First-principles data

Compound; Symmetry; Case; Theory; Isotropic aggregate V_P [km s⁻¹]; Isotropic aggregate V_S [km s⁻¹]; Elastic Debye temperature θ_D [K]; expt.
C7 Ge1; P-43m, no. 215; -; GGA-PBEsol; 12.89; 8.360; 1422; -
rock-salt SrO; -; -; rigid-ion Morse (force field); 5.102; 2.868; 369.3; longitudinal speed of sound = 5.77 km/s (rock salt, polycrystal), transverse speed of sound = 3.43 km/s (rock salt, single crystal, 300 K, Hill average from single-crystal constants, ultrasonic pulse), Debye temperature = 437.8 K (rock salt, 298 K, from elastic constants, Hill average of single-crystal elastic constants, ultrasonic pulse)
rock-salt LaP; -; -; GGA-PBEsol; 5.140; 2.962; 327.5; -
As4 B1 Ga3; P-43m, no. 215; -; GGA-PBEsol; 5.320; 3.132; 379.7; -
ordered Al0.25In0.75Sb; P-43m, no. 215; -; PET-OMAD-S (machine-learned potential); 3.630; 2.012; 207.8; -
Bi1 Pt1 Se1; P213, no. 198; -; PET-OMAD-S (machine-learned potential); 3.502; 1.709; 203.2; -
cubic BaF2; Fm-3m, no. 225; -; GGA-PBEsol; 4.391; 2.270; 282.6; longitudinal speed of sound = 4.35 km/s (fluorite, polycrystal), transverse speed of sound = 2.28 km/s (fluorite, polycrystal), Debye temperature = 282 K (from elastic constants, ultrasonic elastic constants at low temperature)
C1 Nb1 W1; Pmn21, no. 31; -; r²SCAN; 6.454; 3.602; 506.2; -
Os1 Si1; Pm-3m, no. 221; -; PET-MAD-S 1.6 (machine-learned potential); 5.562; 3.120; 444.4; -
Rb4BrCl3; Pm-3m; -; GGA-PBEsol; 2.964; 1.627; 162.9; -
As1 B2 Sb1; R3m, no. 160; uniaxially strained by +0.75% along [0001]; GGA-PBEsol; 6.599; 4.188; 546.5; -
zinc-blende InSb; F-43m; at 2 GPa; GGA-PBEsol; 3.670; 1.875; 194.5; InSb (F-43m) at ambient pressure: longitudinal speed of sound = 3.59 km/s (293 K), transverse speed of sound = 1.91 km/s (293 K), Debye temperature = 203 K (referred to 0 K)